Computed values

Calculations on ordered SnS0.25Se0.75 (Pm) with rev-vdW-DF2 yield a calculated smallest direct gap of 0.755 eV. In experiments on SnS0.25Se0.75 (alloy, Pnma), the band gap is 0.99 eV (77 K). With HSE, we obtain for ZrTiO4 (Pmma) (-3% biaxial strain in the (001) plane) a calculated smallest direct gap of 4.026 eV. Experiment gives unstrained ZrTiO4 (alloy, Pbcn) a band gap of 3.65 eV (diffuse reflectance at room temperature). Calculations on a sheet of PbCl2 with HSE06@PBE yield a calculated smallest direct gap of 4.694 eV. Calculations on ordered Ge0.1Si0.9 (Cm) (under 3 GPa pressure) with HSE06@PBE yield a calculated smallest direct gap of 1.482 eV.